First-principles data

Formula & Symmetry & System & Functional & Remark & Result & observed \\
\hline
ordered SnSe1.5Te0.5 & - & nanosheet & PBE & doubtful & work function 5.51 eV & - \\
Ge3S2Se & P-3m1, #164 & - & MACE-MPA-0 (machine-learned potential) & - & C44 50.75 GPa; ν (Hill average) 0.291; longitudinal wave velocity of the polycrystalline aggregate 4.809 km s⁻¹; shear sound speed (polycrystalline) 2.610 km s⁻¹; Debye temperature from elastic constants 313.9 K & - \\
BiSbSe3 & Pnma, #62 & - & LDA & - & atomic volume 26.6 Å³ per atom & - \\
MgTi2O5 & Pmmn & - & GFN1-xTB (tight binding) & - & atomic volume 10.3 Å³ per atom & MgTi2O5 (Cmcm): volume 11.37 Å³/atom (diffraction) \\